First-principles data

monoclinic Cu3Zn2TaO6 in C2/m / r2SCAN / formation energy -1.59 eV atom⁻¹
delta-strontium metasilicate / r2SCAN / atomic volume 14.2 A^3/atom [experiment: SrSiO3 (C2/c): volume 14.92 Å³/atom (293 K, diffraction)]